Computed values

Measurements on BNaO8Si3 (P-1) find a bulk modulus of 69.8 GPa (triclinic feldspar, B ordered in T1o, single crystal, 300 K, high-pressure single-crystal X-ray diffraction). reedmergnerite (BNaO8Si3) was studied in revTPSS, Reuss's bound, as under hydrostatic pressure, where its K_0 equals 60 GPa.
CrGe2LiO6 in P2_1/c was studied in DFT (PBE), where its K_0 equals 96 GPa.
In experiments on O2Ru (Pa-3), the bulk modulus is 399 GPa (cubic Pa-3). Within r2SCANh, modified-fluorite O2Ru is found to have a K_0 of 298 GPa.
Measurements on BaSO4 (Pnma) find a bulk modulus of 58.9 GPa (barite, isotropic polycrystal average). Within hybrid DFT (HSE06), BaSO4 in Pnma is found to have a K_0 of 53 GPa.
Within HSE06+D3, Bi12TiO20 in I23 is found to have a K_0 of 68 GPa.
When BaMoO4 (I41/a) is measured, the bulk modulus is 56 GPa (scheelite, high-pressure synchrotron powder X-ray diffraction). Within BLYP, scheelite-type BaMoO4 in I41/a is found to have a K_0 of 52 GPa.
In experiments on CaH2O2 (P-3m1), the bulk modulus is 32.4 GPa (trigonal portlandite (brucite group), single crystal, Brillouin spectroscopy). portlandite CaH2O2 was studied in AM05, where its K_0 equals 30 GPa.
In the lab, Ag (Fm-3m) shows a bulk modulus of 101 GPa (fcc, 298 K). Ag was studied in r2SCAN+D3, where its K_0 equals 113 GPa.
Experimentally, C2MgNa2O6 (R-3) has a bulk modulus of 68.6 GPa (single crystal, synchrotron single-crystal XRD in a diamond-anvil cell). Within r2SCAN+D3, Reuss's bound, as under hydrostatic pressure, eitelite C2MgNa2O6 is found to have a K_0 of 78 GPa.
When MoN (P63mc) is measured, the bulk modulus is 345 GPa (powder, synchrotron X-ray diffraction in a diamond anvil cell). Within DFT (PBEsol), δ-MoN in P6_3mc is found to have a K_0 of 367 GPa.
In the lab, Ca3Fe2O12Si3 (Ia-3d) shows a bulk modulus of 159 GPa (andradite (garnet), single crystal, single-crystal X-ray diffraction). andradite (Ca3Fe2O12Si3) was studied in RPBE, where its K_0 equals 123 GPa.
Measurements on AgBr (Fm-3m) find a bulk modulus of 40.6 GPa (rock salt, 298 K, adiabatic, ultrasonic pulse). rock-salt AgBr in Fm-3m was studied in optB86b-vdW, where its K_0 equals 47 GPa.
Measurements on Ga5O12Y3 (Ia-3d) find a bulk modulus of 175 GPa (garnet, single crystal, from measured elastic constants, Brillouin scattering). Ga5O12Y3 in Ia-3d was studied in hybrid DFT (HSE06), where its K_0 equals 173 GPa.
In experiments on SrClF (P4/nmm), the bulk modulus is 61 GPa. Within r2SCAN+rVV10, matlockite-type SrClF in P4/nmm is found to have a K_0 of 58 GPa.
Experiment gives YAl2 (Fd-3m) a bulk modulus of 80 GPa. Within PBE+D3, YAl2 in Fd-3m is found to have a K_0 of 86 GPa.
YbAgGe in P-62m was studied in optB88-vdW, where its K_0 equals 71 GPa.